Computed values

ordered InP0.2Sb0.8 (space group R3m, #160) / DFT-r2SCAN / enthalpy of formation -0.23 eV/atom
TiAg2Rb2Se4 (space group C222, #21) / DFT-r2SCAN / enthalpy of formation -1.09 eV/atom
Sb3N5 (space group C2/c, #15) / vdW-DF-C09 (remark: doubtful: it includes the strain energy of another functional's geometry) / enthalpy of formation 0.94 eV/atom
PbTi8 (space group I4/mmm, #139) / DFT-HSE06 (remark: doubtful: it includes the strain energy of another functional's geometry) / enthalpy of formation -0.03 eV/atom
Hf2ZrTiSi4 (space group Pm) / DFT-PBEsol / enthalpy of formation -0.90 eV/atom
CdGeI4 (space group C2/m, #12) / rev-vdW-DF2 / enthalpy of formation -0.75 eV/atom
ScP (scandium phosphide) (space group P-6m2, #187) / DFT-r2SCAN / enthalpy of formation -1.35 eV/atom; vs measured: ScP (Fm-3m): formation enthalpy -343 kJ/mol (298 K, Knudsen effusion at 1767-2209 K)
MoWTe4 (space group P-6m2) / PET-OMAD-S (machine-learned potential) (remark: doubtful: it includes the strain energy of another functional's geometry) / enthalpy of formation -0.15 eV/atom
TlSbF6 (thallium hexafluoroantimonate) (space group R-3, #148) / PET-MAD-S 1.6 (machine-learned potential) / enthalpy of formation -2.48 eV/atom
Ag2CaSrF8 (space group I422, #97) / DFT-PBEsol / enthalpy of formation -2.49 eV/atom
Zr3MnO (space group Cmcm, #63) / DFT (LDA) (remark: doubtful: it includes the strain energy of another functional's geometry) / enthalpy of formation -1.37 eV/atom
Ni4GeS4Se (space group R3m) / PET-OMat-S (machine-learned potential) / enthalpy of formation -0.16 eV/atom